formula  symmetry  system  functional  remark  result  observed
LuCo2GeSi  I4mm, No. 107  -  SCAN  -  density of states N(E) averaged over approximately EF ± 0.2 eV 0.414 states/eV per atom  -
RhPd2Ni  Pmm2, No. 25  on the lattice of CoPd2Ni  LDA  -  density of states N(E) averaged over approximately EF ± 0.2 eV 1.851 states/eV per atom; Fermi velocity averaged over the Fermi surface 2.147 10⁵ m/s; maximum local spin moment 0.000 μB  -
Ru4HfTaSi4  P4/mmm, No. 123  -  SCAN  -  density of states N(E) averaged over approximately EF ± 0.2 eV 0.444 states/eV per atom  -
VMoN2  P6_3/mmc, No. 194  -1.6% biaxial strain in the (0001) plane  PBEsol  -  density of states N(E) averaged over approximately EF ± 0.2 eV 0.286 states/eV per atom  -
rhombohedral Sb  -  -  PBE+D3(BJ)  -  density of states N(E) averaged over approximately EF ± 0.2 eV 0.072 states/eV per atom  -
CoNi3Ge2Si2  Pm  -  PBEsol  -  density of states N(E) averaged over approximately EF ± 0.2 eV 0.282 states/eV per atom  -
B2 NiAl  -  -1% biaxial strain in the (001) plane  revPBE  -  density of states N(E) averaged over approximately EF ± 0.2 eV 0.429 states/eV per atom; Fermi velocity averaged over the Fermi surface 7.135 10⁵ m/s  -
Fe2AlB2  Cmmm  -  revPBE  -  density of states N(E) averaged over approximately EF ± 0.2 eV 0.310 states/eV per atom; degree of spin polarisation around EF 4.11 %; maximum local spin moment 1.390 μB  ordered moment 1.4 μB (orthorhombic AlFe2B2 type, for Fe, neutron powder diffraction)
Ga4N3As  Pmm2, No. 25  +2.25% shear strain between [010] and [100]  PBEsol+D3  -  density of states N(E) averaged over approximately EF ± 0.2 eV 0.087 states/eV per atom  -
GaTe  P6_3/mmc, No. 194  on the lattice of GaSe  PBE+D3(BJ)  -  density of states N(E) averaged over approximately EF ± 0.2 eV 0.056 states/eV per atom; polycrystalline shear modulus in the Voigt-Reuss-Hill approximation 32.61 GPa; isotropic Young's modulus in the Voigt–Reuss–Hill (VRH) scheme 84.74 GPa; C11 122.2 GPa; C12 51.82 GPa; C13 40.03 GPa  -
ordered Sn0.125Ge0.625Si0.25  P3m1, No. 156  -1% uniaxial strain along [0001]  r²SCAN+D3(BJ)  -  density of states N(E) averaged over approximately EF ± 0.2 eV 0.054 states/eV per atom; strain energy Es 1.200 meV/atom; uniaxial stress (tension positive) -1.664 GPa  -
TiMoCo3Al3  R-3m, No. 166  -  SCAN  -  density of states N(E) averaged over approximately EF ± 0.2 eV 0.569 states/eV per atom; degree of spin polarisation around EF -14.38 %; maximum local spin moment 1.658 μB  -
IrCo2NiAl4  Pmm2, No. 25  -  PBEsol  -  density of states N(E) averaged over approximately EF ± 0.2 eV 0.550 states/eV per atom; degree of spin polarisation around EF 3.25 %; maximum local spin moment 0.229 μB  -
TiSnSe4  -  two-dimensional structure  PBE+SOC  -  density of states N(E) averaged over approximately EF ± 0.2 eV 0.204 states/eV per atom  -
NbWSe2Te2  P3m1, No. 156  -1.5% biaxial strain in the (0001) plane  r²SCAN+rVV10  -  density of states N(E) averaged over approximately EF ± 0.2 eV 0.539 states/eV per atom  -
Mn  Im-3m  -  PBE  -  density of states N(E) averaged over approximately EF ± 0.2 eV 2.169 states/eV per atom; Fermi velocity averaged over the Fermi surface 3.131 10⁵ m/s; polycrystalline shear modulus in the Voigt-Reuss-Hill approximation 61.42 GPa; isotropic Young's modulus in the Voigt–Reuss–Hill (VRH) scheme 171.7 GPa; C11 306.5 GPa; C12 266.3 GPa  Mn (I-43m): Young's modulus 200 GPa (293 K); Mn (α, complex cubic, I-43m): shear modulus 77.6 GPa
CoPt2NiSi4  Pm, No. 6  -3% biaxial strain in the (010) plane, other dimensions held  rev-vdW-DF2  doubtful: the average over energy may be far from the value at the Fermi level itself, and can even change the other way  density of states N(E) averaged over approximately EF ± 0.2 eV 0.275 states/eV per atom  -
rock-salt CdTe  -  -1.5% biaxial strain in the (001) plane  revPBE  -  density of states N(E) averaged over approximately EF ± 0.2 eV 0.410 states/eV per atom; Fermi velocity averaged over the Fermi surface 5.471 10⁵ m/s  -
Ti3HfCN3  Amm2, No. 38  -  vdW-DF-C09  -  density of states N(E) averaged over approximately EF ± 0.2 eV 0.359 states/eV per atom  -
NiTaO4  Cmmm, No. 65  -  r2SCAN  -  density of states N(E) averaged over approximately EF ± 0.2 eV 0.265 states/eV per atom; degree of spin polarisation around EF 26.48 %; maximum local spin moment 1.054 μB  -
Mg5LaY4  P4/mmm, No. 123  -  optB88-vdW  -  density of states N(E) averaged over approximately EF ± 0.2 eV 1.219 states/eV per atom  -
ZrCu  R-3m, No. 166  -  PBE  -  density of states N(E) averaged over approximately EF ± 0.2 eV 1.144 states/eV per atom; Fermi velocity averaged over the Fermi surface 3.712 10⁵ m/s  -
AuCuSnSb  P3m1, No. 156  on the lattice of AuCuSnBi  PBE  -  density of states N(E) averaged over approximately EF ± 0.2 eV 0.458 states/eV per atom; Drude ħω_p (rms average over x, y and z) 6.511 eV; free-carrier plasma energy in the ab plane 6.919 eV; Drude plasma frequency for light polarized along c 5.607 eV; product of resistivity and electron mean free path, averaged over directions 11.31 10⁻¹⁶ Ω m²; ab-plane ρ × λ 10.22 10⁻¹⁶ Ω m²  -
CaCu5-type YCo5  -  -2.25% uniaxial strain along [0001]  PBEsol  -  density of states N(E) averaged over approximately EF ± 0.2 eV 1.615 states/eV per atom; degree of spin polarisation around EF -73.99 %; maximum local spin moment 1.469 μB; uniaxial stress (tension positive) -4.931 GPa  unstrained YCo5 (P6/mmm): ordered moment 1.72 μB (for Co, polarized neutron diffraction)
TiNbVN3  Imm2, No. 44  +1.12% shear strain between [100] and [001]  PBEsol  -  density of states N(E) averaged over approximately EF ± 0.2 eV 0.554 states/eV per atom; strain energy Es 0.945 meV/atom; shear stress τ 2.856 GPa  -
B2 HfPt  Pm-3m, No. 221  -  PBEsol  -  density of states N(E) averaged over approximately EF ± 0.2 eV 0.778 states/eV per atom  -
ordered Zr0.5Hf0.5TaN2  Cmmm, No. 65  at 3 GPa  PBE  -  density of states N(E) averaged over approximately EF ± 0.2 eV 0.384 states/eV per atom  -
ZnAg3  Cmmm, No. 65  -  revPBE  -  density of states N(E) averaged over approximately EF ± 0.2 eV 0.238 states/eV per atom; Fermi velocity averaged over the Fermi surface 11.48 10⁵ m/s; polycrystalline shear modulus in the Voigt-Reuss-Hill approximation 25.10 GPa; isotropic Young's modulus in the Voigt–Reuss–Hill (VRH) scheme 68.09 GPa; Poisson's ratio (Hill) 0.356; vL (polycrystal) 3.517 km/s  -
Ta2CSi  R-3m, No. 166  -  PBE  -  density of states N(E) averaged over approximately EF ± 0.2 eV 0.638 states/eV per atom; Fermi velocity averaged over the Fermi surface 5.254 10⁵ m/s  -
W3Mo2  Fmmm  -  PBE  -  density of states N(E) averaged over approximately EF ± 0.2 eV 0.507 states/eV per atom  -
RuFe2Ni  P4/mmm  -  RPBE  -  density of states N(E) averaged over approximately EF ± 0.2 eV 1.218 states/eV per atom; Fermi velocity averaged over the Fermi surface 2.275 10⁵ m/s; degree of spin polarisation around EF -11.64 %; maximum local spin moment 2.315 μB  -
ScAsSe2Te2  P-6m2, No. 187  -  RPBE  doubtful  density of states N(E) averaged over approximately EF ± 0.2 eV 0.685 states/eV per atom  -